First-principles data

Mn [Fm-3m, #225] / DFT (r2SCAN) / V/N 10.5 A^3/atom; vs observed: Mn (I-43m): volume 12.21 Å³/atom (298 K, diffraction)
Pt5Ba [P6/mmm, #191], (0001) biaxial strain, ε = -1% / DFT (PBE) / V/N 19.6 A^3/atom
Zr5CO4 [R-3m], at 6 GPa / PET-OMat-S (machine-learned potential) / V/N 12.0 A^3/atom
B2 ScRu [Pm-3m], at 4 GPa / DFT (PBE) / V/N 16.1 A^3/atom; vs observed: ScRu (Pm-3m) at ambient pressure: volume 16.43 Å³/atom (diffraction)
Ru2ScKO6 [P4/mmm, #123] / DFT (PBE) / V/N 11.8 A^3/atom
TeMoO6 [P4/mmm, #123] / PET-OMat-S (machine-learned potential) / V/N 13.9 A^3/atom
Hf3GeO8 [P2/m, #10], at 3 GPa / PET-MAD-S 1.6+D3(BJ) (machine-learned potential) / V/N 11.5 A^3/atom
ZnCdMgO3 [P3m1, #156], +1.5% [0001] uniaxial strain / PBE+D3 / V/N 13.6 A^3/atom
SnZnCu2S4 [I-4, #82] / DFT (PBEsol) / V/N 19.4 A^3/atom; vs observed: volume 20.02 Å³/atom (293 K, diffraction)
CoRu5 [P-6m2, #187] / SevenNet-0 (machine-learned potential) / V/N 13.4 A^3/atom
Si2CGe [I-42d, #122], (001) biaxial strain, ε = +2% / DFT (PBEsol) / V/N 15.1 A^3/atom
Pd2TeSe3 [P2_1, #4], -0.5% [001] uniaxial strain / PET-OMat-S (machine-learned potential) / V/N 21.8 A^3/atom
NiFeSi2 [P2_1, #4], (001) biaxial strain, ε = -4.5% / DFT (LDA) / V/N 10.0 A^3/atom
Ga2PAs [Cm, #8], (100) biaxial strain, ε = -1% / DFT (LDA) / V/N 20.9 A^3/atom
Pt2Si [P-62m, #189] / DFT (r2SCAN) / V/N 14.6 A^3/atom; vs observed: Pt2Si (I4/mmm): volume 15.49 Å³/atom (diffraction)
Al3PAs2 [Imm2] / DFT (LDA) / V/N 21.5 A^3/atom
layered perovskite Nb2Sr2O7 [Cmc2_1, #36], (100) biaxial strain, ε = -0.5% / DFT (PBEsol) / V/N 13.6 A^3/atom; vs observed: unstrained Nb2Sr2O7 (Cmc21): volume 13.58 Å³/atom (diffraction)
HfWN2 [P-6m2], at 8 GPa / DFT (PBEsol) / V/N 10.4 A^3/atom
3C-SiC, +2.4% [110] uniaxial strain / Tersoff (force field) / V/N 10.3 A^3/atom; vs observed: unstrained SiC (F-43m): volume 10.35 Å³/atom (diffraction)
ZrTiWN3 [P3m1] / DFT (PBEsol) / V/N 10.3 A^3/atom
A15 GaMo3, -1.5% [001] uniaxial strain / DFT (r2SCAN) / V/N 15.0 A^3/atom; vs observed: unstrained GaMo3 (Pm-3n): volume 15.05 Å³/atom (45 K, diffraction)
K2Sb2ZrS6 [P-3] / MACE-MPA-0 (machine-learned potential) / V/N 28.3 A^3/atom
PbCuZr [P6_3/mmc, #194], (0001) biaxial strain, ε = -1.2% / PW91 / V/N 19.8 A^3/atom
NbTiO4 [I-4m2, #119], at 5 GPa / MACE-MPA-0 (machine-learned potential) / V/N 12.1 A^3/atom